{"compound": "Nb (columbium)", "system": "pressure: 4 GPa", "method": "DFT (PBE)", "volume [Å³ per atom]": 17.7, "experiment": "Nb (Im-3m) at ambient pressure: volume = 17.98 Å³/atom (diffraction)"}
{"compound": "InBSb2", "space_group": "R3m, no. 160", "system": "pressure: 3 GPa", "method": "AM05", "volume [Å³ per atom]": 24.3}
{"compound": "BAlAsSb", "space_group": "P3m1", "method": "DFT (PBE)", "volume [Å³ per atom]": 21.0}
{"compound": "Li2TaNbO6", "space_group": "C2/m", "method": "MACE-MPA-0+D3(BJ) (machine-learned potential)", "volume [Å³ per atom]": 11.9}